Simulation summary

formula & space group & system & functional & remark & result & lab value \\
\hline
ordered AuMg0.5Zn0.5Pt4 & Cm, No. 8 & - & PET-OMAD-S (machine-learned potential) & - & atomic volume 15.3 Å³ per atom & - \\
BaSc2HfO6 & Pmc21 & - & PBEsol & - & enthalpy of formation -3.41 eV atom⁻¹ & - \\
IrPtGe2 & Pmc21 & (010) surface, 6.3 Å film & PBEsol & - & WF 4.84 eV & - \\
ordered NaTa0.5Nb0.5O3 & R-3, No. 148 & (11-20)-oriented surface, 8.3 Å film & PBE & - & electron affinity (EA) 3.90 eV & - \\
HfZr2SiO8 & I-4, No. 82 & Ga incorporated on the Si sublattice (Ga_Si), 1 in 4 & PBEsol & - & cell parameter a 4.964 Å; unit cell dimension c 10.36 Å; average distance from the dopant site to its 4 nearest neighbors 1.853 Å; change in average atomic volume 0.836 % & - \\
MnFeSSe & Pmm2, No. 25 & two-dimensional structure, 2 layers & LDA & doubtful & calculated bandgap energy 0.00 eV & - \\
ordered Mg0.5Zn0.5O & Pmma, No. 51 & Mn incorporated on the Zn sublattice (Mn_Zn), 1 in 8 & optB88-vdW & doubtful: it includes the strain energy of another functional's geometry & substitution energy 0.34 eV & - \\
6R-PbI2 & - & two-dimensional structure, 1 layer & PBE+D3(BJ) & - & cleavage energy E_cl 0.19 J m-2 & - \\
TaSnS4 & P2/m, No. 10 & two-dimensional structure, 2 layers & rev-vdW-DF2 & - & WF 6.03 eV & - \\
Fe3Co & Cmmm, No. 65 & (010)-oriented surface, 4.0 Å film & PBE & - & WF 3.73 eV & - \\
NiGe & - & (001)-oriented film, about 9 Å thick, with Al for the outermost Ge & PBEsol & doubtful & near-Fermi-level density of states (DOS, window half-width ≈ 0.2 eV) 0.412 states/eV per atom & - \\
Zr3GeO8 & I-42m & neutral Zr vacancy (4-fold site), 24-atom cell, from the pure elements & PBEsol & doubtful: it includes the strain energy of another functional's geometry & defect formation energy 16.81 eV & - \\
Ta2WMo2 & Fmmm, No. 69 & - & PET-OMAD-S (machine-learned potential) & - & bulk modulus 229 GPa & - \\
Cd2SnO4 & - & (010) film, about 10 Å thick & PBE & - & electron affinity (EA) 5.21 eV & - \\
ordered Ga0.2Al0.8P & I-4, No. 82 & - & HSE06@PBE & - & calculated bandgap energy 2.31 eV & - \\
CoFe & Cmmm & (100) surface, 7.0 Å film & LDA & - & magnetization M 2.27 μB per atom & - \\
ZrNb3C2N2 & P3m1, No. 156 & neutral C vacancy (V_C) (next to 3 Nb and 3 Zr), 32-atom cell, from the pure elements & AM05 & doubtful: it includes the strain energy of another functional's geometry & defect formation energy 1.49 eV & - \\
SnGeSi4O12 & C2, No. 5 & - & PBEsol & - & atomic volume 13.6 Å³ per atom & - \\
ordered In0.75Al0.25As0.625P0.125Sb0.25 & Imm2, No. 44 & - & r2SCAN & - & direction-averaged hole mass m_h (harmonic mean) 0.087 m₀; E_mix (ref. In3AlP3Sb and In3AlAs3Sb, both Amm2) 1.406 meV per atom & - \\
CuFeTi2O6 & R3, No. 146 & neutral Ti vacancy (V_Ti) (site 1 of 2), 40-atom cell & r2SCAN & doubtful & net spin magnetic moment per cell 24 Bohr magnetons & - \\
TiHfCN & P4mm & - & r2SCAN & - & cell parameter a 3.150 Å; unit cell dimension c 8.885 Å & - \\
ordered SnS1.5Te0.5 & R-3m, No. 166 & neutral interstitial H atom (H_i), 24-atom cell, from the pure elements & PBE+D3(BJ) & doubtful: it includes the strain energy of another functional's geometry & defect formation energy 0.06 eV & - \\
Al3AsSb2 & Cm, No. 8 & neutral Al antisite on the Sb site (Al_Sb), under -1% of biaxial strain in the (001) plane, 30-atom cell, from the pure elements & PET-OMat-S (machine-learned potential) & - & defect formation energy 2.31 eV & - \\
Pt2Si & Pnma, No. 62 & (010)-oriented surface, 7.3 Å film & PBE & - & calculated bandgap energy 0.00 eV & - \\
Zr3Si3N8 & R3 & - & PBEsol & doubtful & CBM effective mass 1.07 m₀ & - \\
ordered Sn0.5Ge0.125Si0.375 & Pmm2, No. 25 & - & SevenNet-l3i5+D3(BJ) (machine-learned potential) & - & enthalpy of formation 0.11 eV atom⁻¹ & - \\
Na3PSe4 & P-421c, No. 114 & (001)-oriented surface, 11.2 Å film & PBE0@PBE & - & ionization potential (IP) 6.49 eV & - \\
HfGeO4 & Cmmm, No. 65 & (100)-oriented surface, 13.0 Å film & MACE-MPA-0 (machine-learned potential) & - & surface energy γ 0.66 J m-2 & - \\
AuAlAsBr & Cc, No. 9 & Ga incorporated on the Al sublattice (Ga_Al), 1 in 8 & PBEsol & - & cell parameter a 9.585 Å; lattice constant b 9.157 Å; unit cell dimension c 6.456 Å; average distance from the dopant site to its 5 nearest neighbors 2.655 Å; change in average atomic volume 0.367 % & - \\
ordered Ti0.5Zr0.5N & P4/mmm, No. 123 & (110)-oriented surface, 4.4 Å film & r2SCAN+SOC & - & near-Fermi-level density of states (DOS, window half-width ≈ 0.2 eV) 0.534 states/eV per atom & - \\
beta-NaFeO2-type MgSiN2 & - & - & PBEsol & - & cell parameter a 5.277 Å; lattice constant b 6.470 Å; unit cell dimension c 4.994 Å & a = 5.272, b = 6.473, c = 4.986 Å (300 K, time-of-flight neutron powder diffraction, on the paper's own axes) \\
ordered NiGe0.25Si0.75 & R3, No. 146 & - & SevenNet-0 (machine-learned potential) & - & atomic volume 11.8 Å³ per atom & - \\